Compound; Space group; System; Theory; Remark; Result; observed
BiTl₂P₂S₇; C2/c; -; HSEsol; -; "cell parameter a 23.010 Å; b 6.653 Å; c-axis lattice parameter 18.649 Å; unit cell parameter beta 120.66 degrees"; -
bowieite (Rh₂S₃); -; -; DFT (PBEsol); -; calculated direct band gap 0.22 eV; band gap 0.8 eV (300 K, thermal activation)
Mn3O4; I41/amd; -; r²SCAN+U, at 300 K with vibrations; -; V/N 11.4 Å^3/atom; volume 11.25 Å³/atom (295 K, diffraction)
In₃La; Pm-3m; -; rev-vdW-DF2; -; V/N 26.9 Å^3/atom; -
Pb₂NbO₈Se₂Cl; P2₁; using the r²SCAN-relaxed structure; evGW0; -; calculated electronic band gap 4.72 eV; Pb2NbO8Se2Cl (monoclinic): band gap 3.67 eV
3R-ZrCl₂; R3m; -; HSEsol; -; "cell parameter a 3.355 Å; c-axis lattice parameter 20.722 Å"; a = 3.382, c = 19.378 Å (3-layer polytype, single crystal, single-crystal X-ray diffraction)
chalcopyrite CdGeAs₂; I-42d; -; PBE+D3; -; V/N 25.2 Å^3/atom; -
titanite-type CaSi2O5; C2/c; -; LDA, Reuss's bound, as under hydrostatic pressure; -; bulk elastic modulus 174 GPa; bulk modulus 178.2 GPa (titanite A2/a, isothermal, A2/a phase stable above about 0.2 GPa, K' fixed at 4, high-pressure X-ray diffraction)
Gd₂O₃; Ia-3; -; revPBE+D3; -; V/N 15.7 Å^3/atom; volume 15.70 Å³/atom (diffraction)
CeCu2Si2; I4/mmm; -; BEEF-vdW; -; spin magnetic moment μS on the cerium atom 0.75 μB; ordered moment 0.1 μB (ThCr2Si2 type, for Ce, incommensurate spin-density-wave order, neutron diffraction)
eulytine (Bi₄Si₃O₁₂); -; -; MS2; -; calculated direct band gap 4.23 eV; optical gap 4.35 eV (single crystal, transmission cut-off wavelength)
VAg₂I₃O₁₁; Pbca; -; DFT-LDA; -; "cell parameter a 6.935 Å; b 33.260 Å; c-axis lattice parameter 7.634 Å"; -
1T-VSe2; P-3m1; -; revPBE+D3; the same as without the splitting, since it is a metal in revPBE+D3; frequency of the highest optical mode at Γ with LO–TO splitting 359 1/cm; -
B20 FeGe; P2₁3; -; MS2; -; "longitudinal sound velocity 5.95 km s⁻¹; speed of sound (shear) 3.53 km s⁻¹; Debye temperature 506 K"; Debye temperature 390 K (cubic B20, single crystal, calorimetric, low-temperature specific heat)
dimorphite (As₄S₃); -; -; HSE06+D3; -; V/N 24.3 Å^3/atom; volume 26.08 Å³/atom (diffraction)
ZnTmCsTe₃; Cmcm; -; DFT (PBE); -; "cell parameter a 4.403 Å; b 17.338 Å; c-axis lattice parameter 11.635 Å"; a = 4.347, b = 16.712, c = 11.516 Å (153 K, diffraction, on the paper's own axes)
double hexagonal close-packed La; -; -; DFT (PBEsol); -; total magnetic moment per atom 0.00 μB per atom; -
V₆O₁₃; C2/m; -; BLYP; -; heat of formation -2.49 eV per atom; formation enthalpy -4420 kJ/mol (298 K)
Cu₂BaGeS₄; P3₁21; -; DFT (PBEsol); -; V/N 21.0 Å^3/atom; Cu2BaGeS4 (P31): volume 21.65 Å³/atom (diffraction)
L21 GaTiNi₂; -; -; DFT (PBE); -; cell parameter a 5.896 Å; a = 5.88 Å (diffraction)
β-GeS2; P21/c; -; rev-vdW-DF2; -; V/N 25.9 Å^3/atom; volume 25.78 Å³/atom (diffraction)
osbornite (TiN); -; -; HSE06 hybrid DFT; without LO-TO splitting; maximum zone-center phonon frequency (no LO-TO splitting) 550 1/cm; -
rock-salt LiBr; Fm-3m; using the r²SCAN-relaxed structure; r²SCAN with independent particles and G0W0's gap; -; electronic part of the relative permittivity (εel) 3.00; electronic permittivity 3.17
Li2Mo2O5(SeO3)2; Pmn21; -; BLYP; -; V/N 14.3 Å^3/atom; -
wolframite TaInO₄; -; -; vdW-DF2; -; "polycrystalline shear modulus G 64.9 GPa; isotropic Young's modulus 171 GPa; isotropic Poisson ratio ν 0.316; elastic stiffness c11 222 GPa; elastic stiffness c12 123 GPa; elastic stiffness c13 124 GPa"; -
chalcostibite CuSbS₂; -; -; r²SCANh; -; calculated electronic band gap 1.52 eV; band gap 1.5 eV (direct, p-type)
In₄Te₃; Pnnm; -; rev-vdW-DF2; -; V/N 32.6 Å^3/atom; volume 31.62 Å³/atom (diffraction)
rock-salt EuTe; -; -; revPBE; the same as without the splitting, since it is a metal in revPBE; frequency of the highest optical mode at Γ with LO–TO splitting 101 1/cm; EuTe (phase not stated): zone-centre LO phonon 145 cm⁻¹ (1.8 K, resonant Raman scattering)
hcp Y; P63/mmc; -; BEEF-vdW; -; spin magnetic moment μS on the yttrium atom 0.00 μB; -
cubic SrF2; Fm-3m; -; r²SCAN+rVV10; -; TO phonon frequency at Γ 229 1/cm; zone-centre TO phonon 225 cm⁻¹ (fluorite, 80 K)
KSi₂P₃; C2/c; -; DFT (PBEsol); -; "cell parameter a 10.107 Å; b 10.106 Å; c-axis lattice parameter 21.040 Å; unit cell parameter beta 96.89 degrees"; -
AlB2-type CrB₂; -; -; AM05; -; "cell parameter a 2.982 Å; c-axis lattice parameter 2.860 Å"; a = 2.969 Å (hexagonal)